Computed values

Crystal; Space group; Case; observed; Method; Remark; Result
half-Heusler YbPtSb; -; -; -; r²SCAN+rVV10; -; volume per atom 23.3 Å³ per atom
rhombohedral Al4C3; -; -; -; r2SCAN meta-GGA; -; "high-frequency dielectric constant ε∞ used in the polaron model 7.24; total (electronic + ionic) dielectric constant used for polaron modeling 15.9; ⟨ħω_LO⟩ 86 meV"
GeSiS4; I-4; -; -; r2SCAN meta-GGA; -; "dominant Raman peak position (shifts > 50 cm⁻¹) 305 cm⁻¹; Raman scattering efficiency of the strongest peak above 50 cm⁻¹ 1744.8 10⁻⁹ per cm and steradian; total Raman efficiency S_tot for shifts above 50 cm⁻¹ without LO lines 2883.3 10⁻⁹ per cm and steradian; fraction of the total integrated Raman intensity in the strongest peak 61 %; frequency of the highest optical mode at q = 0 neglecting LO–TO splitting 527 cm⁻¹"
(301) orthorhombic Ba3PdAs2 surface; Pnma; -; -; r²SCAN+rVV10; -; surface formation energy 0.66 J m-2
monoclinic RhAlGe; P21/m; -; -; r2SCAN meta-GGA; -; magnetic moment 0.00 μ_B/atom
monoclinic La2CuTe4; P21; -; -; r²SCAN+rVV10; -; volume per atom 30.2 Å³ per atom
cubic V6GaGe; Pm-3; -; -; r2SCAN meta-GGA; the magnetic order is undecided; magnetic moment 0.00 μ_B/atom
cubic CrIr3; Pm-3m; -; -; r2SCAN meta-GGA; -; "vF (rms) 6.55 10⁵ m/s; intraband plasma frequency for a-axis polarisation 7.48 eV; ħω_p,b 7.48 eV; c-axis plasma frequency 7.48 eV"
tetragonal YZnAsO; P4/nmm; -; -; HSE06+D3; -; magnetic moment 0.00 μ_B/atom
cubic Ti3Nb3N; Fd-3m; -; -; r2SCAN meta-GGA; -; bulk modulus B 162 GPa
YZr5N6; C2/m; -; -; DFT (PBEsol); -; "volumetric mass density 7.18 g/cm³; E_hull (compound itself excluded from the hull) 13 meV atom⁻¹; D(EF) 0.31 per eV per atom"
CrAl31Bi16Sb16; C2; -; -; r²SCAN+rVV10; -; "volumetric mass density 5.26 g/cm³; E_hull (compound itself excluded from the hull) 53 meV atom⁻¹; atomization energy per atom 3.29 eV/atom; D(EF) 0.00 per eV per atom"
trigonal Mn3Nb6O11; P-3m1; -; -; r2SCAN meta-GGA; -; "site magnetic moment (max.) 4.14 μB; magnetisation μ0M 0.00 T; lowest energy among non-FM spin configurations, referenced to FM -48 meV per magnetic atom"
(112) tetragonal Ti4ZnAl11 surface; P4mm; -; -; r2SCAN meta-GGA; -; surface formation energy 1.72 J m-2
monoclinic InAlO3; C2/m; -; -; HSE06 hybrid DFT; -; formation energy from the elements -2.36 eV/atom
orthorhombic CuAsSe; Pnma; -; -; r²SCAN+rVV10; -; "crystal elongation from the Wulff construction 1.01; flatness of the equilibrium crystal shape 1.062; fractional area of the dominant set of symmetry-equivalent faces on the Wulff polyhedron 17 %; area-weighted mean surface energy from the Wulff construction 0.57 J m-2; formation energy of a 5 nm nanoparticle -0.065 eV/atom; Wulff shape sphericity Ψ 0.96"
orthorhombic BaMg2O3; Immm; -; -; r2SCAN meta-GGA; -; "CB to CB+1 separation ΔE at the CBM k-point 2.23 eV; minimum splitting between the top two valence bands near the VBM 0.41 eV; minimum eigenvalue of the hole effective-mass tensor 0.63 m_0; hole effective mass in the heaviest direction 2.74 m_0; energy separation between the VBM and the opposite-spin valence band edge 0.00 eV; separation ΔE between the top valence band and the next lower band at the hole band edge 0.49 eV"
rhombohedral Ta2W2O11; R-3m; -; -; HSE06 hybrid DFT; -; "computed smallest direct gap 4.34 eV; computed Eg^SOC 4.20 eV"
(112) tetragonal ordered Fe3Sn0.5Si0.5 surface; P4/mmm; -; -; RPBE; relaxed again to a c axis 8% shorter than its try's; RPBE-calculated oxygen adsorption energy ΔE_O* -0.603 eV
tetragonal TaMnIr2; P4/mmm; neutral V_Ir; -; r2SCAN meta-GGA; -; vacancy-induced change in total magnetic moment 0.00 μB
SrSi2O5; Cmce; -; -; HSE06 hybrid DFT; -; computed Eg 6.30 eV
chalcopyrite MgGeP2; -; -; MgGeP2 (sphalerite, F-43m): band gap = 2.0 eV, density = 2.92 g/cm³ (298 K, X-ray); HSEsol; -; "computed smallest direct gap 1.95 eV; computed Eg^SOC 1.95 eV; volumetric mass density 3.05 g/cm³; E_hull (compound itself excluded from the hull) 16 meV atom⁻¹"
rutile GeO2; -; -; volume = 9.20 Å³/atom (diffraction); r2SCAN meta-GGA; -; volume per atom 9.3 Å³ per atom
yuanjiangite (AuSn); -; (10-10)-oriented surface; -; the study of adsorption in HSE06+D4 (starting from r²SCAN's structures); -; ΔE_ads of H (HSE06-D4) 0.10 eV